## zinc-blende magnesium telluride
HSE06 results
lowest photon energy hν with α ≥ 10 μm⁻¹: 4.279 eV
reflectivity R(λ = 589 nm): 16.31 %
RI at 589 nm: 2.355
imaginary part of the refractive index at 589 nm: 0.000
RI at 193 nm: 2.033
imaginary part of the refractive index at 193 nm: 1.638

## NbPd9Au2 (space group #139)
MACE-MPA-0 (machine-learned potential) results
B0: 161 GPa

## TaWMo2C4 (space group #156)
LDA results
atomic volume: 10 A^3/atom

## strontium trisulfide (space group #41), -1.2% biaxial strain in the (001) plane
r2SCAN results
remark: doubtful: two programs disagree under PBEsol
electron effective mass: 0.79 m_e

## Hf2ZrVN4 (space group #47), at 9 GPa
HISS results
theoretical bandgap energy: 0.0 eV

## MgCd3Se3Te (space group #25), -1% biaxial strain in the (001) plane
PET-OMAD-S (machine-learned potential) results
atomic volume: 23 A^3/atom

## calcite-type magnesium carbonate
vdW-DF2 results
atomic volume: 10 A^3/atom
experimental value: volume = 9.30 Å³/atom (diffraction)

## Ag3AuSb4Te4 (space group #1), P1 order
PET-OMat-S (machine-learned potential) results
energy relative to the Cm ordering: 0.156 meV/atom

## CdLaAu2Zn2 (space group #164)
HISS results
mean density of states in a window of roughly ±0.2 eV centred on EF: 0.421 states/eV per atom

## Ir7Cd (space group #225)
HSE06 results
lowest zone-center optical phonon frequency (negative if imaginary): 74.18 cm^-1

## Ba2SrHf3O9 (space group #123)
GLLB-SC results
theoretical bandgap energy: 6.7 eV

## C10H14MgN4O8 (space group #2), +1.5% biaxial strain in the (001) plane, other dimensions held
HSE06+D3 results
theoretical bandgap energy: 4.8 eV

## CoAlSn (space group I4mm)
r2SCAN results
mean density of states in a window of roughly ±0.2 eV centred on EF: 0.455 states/eV per atom
average band velocity magnitude at EF: 4.932 10⁵ m/s

## CsUCuSe3 (space group #63), +1.5% biaxial strain in the (100) plane
LDA results
atomic volume: 27 A^3/atom
experimental value: unstrained CsUCuSe3 (Cmcm): volume = 29.22 Å³/atom (153 K, diffraction)

## Sb3S3O2 (space group #139), -3% biaxial strain in the (001) plane
rev-vdW-DF2 results
atomic volume: 18 A^3/atom

## Hf2PtGe (space group #11)
PBEsol results
lowest zone-center optical phonon frequency (negative if imaginary): 70.95 cm^-1

## Ba4AsO6 (space group #167)
MACE-MPA-0 (machine-learned potential) results
E_f: -2.3 eV/atom

## SrAg3 (space group Pnma)
HSE06 results
mean density of states in a window of roughly ±0.4 eV centred on EF: 0.344 states/eV per atom
energy difference ΔE with respect to the R-3m phase: -26.21 meV/atom

## Sc5Sb (space group #65)
CHGNet 0.3.0 (machine-learned potential) results
atomic volume: 24 A^3/atom

## Zr2InGe (space group #123), on the lattice of Ti2InGe
r2SCAN results
mean density of states in a window of roughly ±0.2 eV centred on EF: 0.311 states/eV per atom
average band velocity magnitude at EF: 6.753 10⁵ m/s

## Tl2CrF6 (space group P-3m1)
LDA results
atomic volume: 14 A^3/atom

## scheelite-type LuVO4 (space group I41/a), +3% uniaxial strain along [110]
PBEsol results
theoretical minimum direct band gap: 2.363 eV
experimental value: unstrained LuVO4 (I41/amd): band gap = 3.76 eV (optical absorption)

## ZrTiV3Ir (space group #160)
vdW-DF-C09 results
theoretical bandgap energy: 0.0 eV

## Ba2LuRuO6 (space group P4/mmm)
PBEsol results
atomic volume: 14 A^3/atom
experimental value: Ba2LuRuO6 (Fm-3m): volume = 14.15 Å³/atom (diffraction)

## ThFe2Si2 (space group #139), -2.4% uniaxial strain along [100]
PET-OMat-S (machine-learned potential) results
lowest zone-center optical phonon frequency (negative if imaginary): 129.8 cm^-1

## MgCdHg4Se2Te4 (space group #5)
evGW0@r2SCAN results
theoretical bandgap energy: 2.4 eV

## Cd2GeSiN4 (space group #121), +3% biaxial strain in the (001) plane
MS-B86bl results
electron effective mass: 0.12 m_e

## Pd3In (space group #221), +1.6% uniaxial strain along [111]
LDA results
theoretical bandgap energy: 0.0 eV

## phosphoric acid (space group #8)
mTASK results
electron effective mass: 0.57 m_e

## CaAgTeF (space group #129), -1% uniaxial strain along [001]
HSE06 results
theoretical minimum direct band gap: 2.184 eV
total energy per atom referenced to zero strain: 0.386 meV/atom
σ (uniaxial, tension positive): -0.502 GPa

## MnCoS2 (space group P-4m2)
r2SCAN+rVV10 results
cell parameter a: 3.566 Å
lattice parameter c: 5.028 Å
mass density: 4.622 g/cm³
mean distance to the closest neighbouring atom: 2.162 Å

## YSc2In2N5 (space group #15)
r2SCAN results
energy relative to the Imm2 ordering: -1.753 meV/atom